formula  symmetry  system  experiment  theory  remark  net spin moment [μB/atom]
MoFe$_{8}$  I4/mmm  -  -  PBEsol  -  0.77
TiMnPdCd  Pmmm  (010) in-plane biaxial strain of -1.5%  -  r2SCAN  doubtful  0.37
HfFe4Zr  F-43m  -2% uniaxial strain along [001]  -  GAM  -  1.21
inverse Heusler Mn2CoGe  F-43m  -  saturation moment per atom = 0.7475 μB (polycrystal, 5 K, SQUID)  PBEsol+SOC  doubtful  0.75
CeAs$_{5}$  P2$_{1}$/m  -  -  PBEsol  -  0.08
CrIBr$_{2}$  C2  magnetic moments reversed on every other (001) plane  -  r2SCAN  -  0.00
InMnVF6  P312  -  -  PBEsol  -  0.78
BaLaMn$_{2}$S$_{5}$  P4/mmm  (001) in-plane biaxial strain of -0.75%  -  vdW-DF-cx  -  0.92
Co$_{7}$Ge$_{3}$Si  P$\bar{6}$m2  -  -  HSE06  -  0.91
LiTiSe2  R-3m  -  -  HSE06  -  0.25
MnAgGa$_{2}$  P4/mmm  -  -  MS-B86bl  -  0.59
FeCo$_{4}$Pt  P6/mmm  +1.5% [0001]/[11$\bar{2}$0] shear strain  -  PBEsol  -  1.62
Fe$_{2}$CoGe  P4/mmm  -  Fe2CoGe (F-43m): saturation moment per atom = 1.35 μB (polycrystal, 5 K, SQUID magnetometry at 5 T)  LDA  -  1.30
VFe$_{8}$  I4/mmm  (001) in-plane biaxial strain of +0.75%  -  r2SCAN  doubtful  1.92
Mn2RuPd6  Fmmm  -  -  PBEsol  doubtful  0.71
K$_{2}$MnBr$_{4}$  I4/mmm  -  -  DD-RSH-CAM  not the ground state  0.71
NiZn$_{3}$  I4/mmm  lattice fixed to that of NiAu$_{3}$  -  PBEsol  -  0.00
Co$_{3}$AgAl$_{4}$  Im$\bar{3}$m  -  -  PBEsol  -  0.14
HoPo  I4/mmm  (001) in-plane biaxial strain of +1%  -  HSE03  doubtful: the cells may be in different spin or electronic states, so their differences needn't come from the stated change  0.01
Eu$_{4}$PdCuZn$_{2}$  P$\bar{6}$m2  -  -  HSE03  -  3.69
PuBr$_{3}$  -  two-dimensional structure  -  LDA+U+SOC  -  1.16
Mn$_{2}$Co$_{3}$NiAu$_{2}$N  Fmm2  (001) in-plane biaxial strain of -1.5%  -  HSEsol  -  1.58
MnNiPt$_{6}$  I4/mmm  -  -  PBEsol  -  0.59
Fe$_{3}$Sn  Pm$\bar{3}$n  -  Fe3Sn (P63/mmc): saturation moment per atom = 1.7 μB (single crystal, 2 K, SQUID magnetometry)  PBEsol+SOC  -  1.86
Fe4Co2SiGe  P-4m2  +4.5% shear strain between [001] and [100]  -  optPBE-vdW  -  1.24
CrTeBr  C2/m  -  -  HSE06  -  1.00
CrRuP  Pnma  (001) in-plane biaxial strain of +0.8%  -  PBEsol  -  0.00
MgCrF$_{5}$  C2/c  +−+− spin arrangement  -  LDA  -  0.00
MoRuIrO$_{6}$  P3m1  (0001) in-plane biaxial strain of -3.6%  -  PBEsol  -  0.16
NiGaF$_{6}$  R$\bar{3}$  FM  -  LDA  -  0.12
V$_{6}$Pt$_{7}$  R$\bar{3}$m  -  -  optB86b-vdW+SOC  -  0.27
Pd$_{4}$Ni  R$\bar{3}$m  magnetic moments reversed on every other (11$\bar{2}$0) plane  -  BEEF-vdW  -  0.00